Computed values

Compound; Space group; Case; Method; Computed E_gap [eV]; expt.
vacancy-ordered double perovskite cesium hexabromotellurate(IV); Fm3̄m; +1.5% uniaxial strain along [001], other dimensions held; DFT (r2SCAN); 2.3; unstrained Cs2TeBr6 (Fm-3m): optical gap 2.68 eV (powder, UV-visible absorption)